{"formula": "Hg₃Te₂Se", "sg": "P3₁, No. 144", "xc": "r2SCAN+rVV10", "net spin moment [μB per atom]": 0.0}
{"formula": "BaTeO3", "sg": "R3m", "lab value": "BaTeO3 (P21/m): band gap = 3.7 eV (powder, diffuse reflectance)", "xc": "HSE06 hybrid DFT", "calculated E_gap [eV]": 2.9}
{"formula": "CaPbTc2O6", "sg": "Pmn21", "xc": "r2SCAN meta-GGA", "mean atomic volume [Å^3/atom]": 12}
{"formula": "NbSiSe₂Br₆", "sg": "P1, No. 1", "xc": "r2SCAN+D4", "density ρ [g/cm³]": 4.06, "formation energy ΔE_cp relative to the most competing phases [meV per atom]": 35}
{"formula": "ε-FeO(OH)", "sg": "Pmn21", "lab value": "FeO(OH) (α (goethite), Pnma): ordered moment = 4 μB (for Fe); FeO(OH) (goethite, Pnma): saturation magnetisation = 0.0025 T (weak moment from uncompensated spins at vacancies)", "xc": "r2SCAN+U", "max. atomic moment [μ_B]": 3.92, "spontaneous magnetization [T]": 0.00, "energy of the lowest non-ferromagnetic order relative to the ferromagnetic state [meV per magnetic atom]": -192.5}
{"formula": "K₂CoPdF₆", "sg": "P4/mmm, No. 123", "xc": "r2SCAN linear response, mean field", "mean-field Néel temperature T_N from linear-response theory [K]": 686}
{"formula": "ZrP₂S₆", "sg": "P4₂/m, No. 84", "xc": "r2SCAN+rVV10", "heat of formation [eV/atom]": -0.8}
{"formula": "NaVN₂", "sg": "P4/nmm, No. 129", "xc": "r2SCAN+rVV10", "heat of formation [eV/atom]": -0.9}
{"formula": "RbNaTiO₃", "sg": "C2/c, No. 15", "xc": "r2SCAN+rVV10", "density ρ [g/cm³]": 3.86, "cohesion energy [eV/atom]": 5.28}
{"formula": "LiCoCl₂", "sg": "R-3m, No. 166", "xc": "HSE06 hybrid DFT", "calculated E_gap [eV]": 3.3}
{"formula": "TlBO2", "sg": "P21", "lab value": "TlBO2 (P41): volume = 15.91 Å³/atom (diffraction)", "xc": "r2SCAN meta-GGA", "mean atomic volume [Å^3/atom]": 17}
{"formula": "Li7O2N", "sg": "R3m", "xc": "HSE06 hybrid DFT", "calculated E_g^dir [eV]": 3.27, "density ρ [g/cm³]": 1.89, "formation energy ΔE_cp relative to the most competing phases [meV per atom]": 65}
{"formula": "RbRuO₃", "sg": "Fd-3m, No. 227", "xc": "r2SCAN meta-GGA", "max. atomic moment [μ_B]": 1.35, "spontaneous magnetization [T]": 0.00, "energy of the lowest non-ferromagnetic order relative to the ferromagnetic state [meV per magnetic atom]": -114}
{"formula": "chromium monoxide (CrO)", "sg": "P2/c, No. 13", "xc": "r2SCAN+U", "net spin moment [μB per atom]": 0.0}
{"formula": "MgCdMnTe₃", "sg": "P3m1, No. 156", "xc": "r2SCAN meta-GGA", "density ρ [g/cm³]": 4.74, "formation energy ΔE_cp relative to the most competing phases [meV per atom]": 5, "cohesion energy [eV/atom]": 2.87}
{"formula": "LiC₃I", "sg": "P-1, No. 2", "xc": "r2SCAN+rVV10", "calculated E_gap [eV]": 0.0}
{"formula": "Mn3Al2Ge3O12", "sg": "Ia-3d", "xc": "r2SCAN+U", "shear modulus μ [GPa]": 82, "E [GPa]": 209}
{"formula": "Ti₃ZnC₂ MAX phase", "xc": "r2SCAN meta-GGA", "density ρ [g/cm³]": 5.14, "cohesion energy [eV/atom]": 5.90, "DOS at the Fermi level [per eV per atom]": 0.33}
{"formula": "manganese dioxide (MnO₂)", "sg": "P4₂/m, No. 84", "lab value": "MnO2 (β): band gap = 0.26 eV (thermal gap from intrinsic conduction, intrinsic conductivity vs temperature)", "xc": "r2SCAN+U", "calculated E_gap [eV]": 2.0}
{"formula": "Mn₆Cr₂O₉", "sg": "R-3, No. 148", "xc": "r2SCAN+U", "max. atomic moment [μ_B]": 4.14, "spontaneous magnetization [T]": 0.00, "energy of the lowest non-ferromagnetic order relative to the ferromagnetic state [meV per magnetic atom]": -47}
{"formula": "MnCu₂BeAs", "sg": "P4/nmm, No. 129", "xc": "r2SCAN+rVV10", "heat of formation [eV/atom]": -0.2}
{"formula": "NbNiB", "sg": "Cmcm, No. 63", "xc": "r2SCAN meta-GGA", "density ρ [g/cm³]": 8.11, "cohesion energy [eV/atom]": 6.35, "DOS at the Fermi level [per eV per atom]": 0.41}
{"formula": "Au₃NbTe₄", "sg": "P-43m, No. 215", "xc": "r2SCAN+rVV10", "net spin moment [μB per atom]": 0.0}
{"formula": "KNiCrF6", "sg": "F-43m", "case": "start: HSE06", "xc": "spin-polarised G0W0 from HSE06", "separation between the conduction band edge and the lowest unoccupied d level in G₀W₀ starting from HSE06 [eV]": 0.00}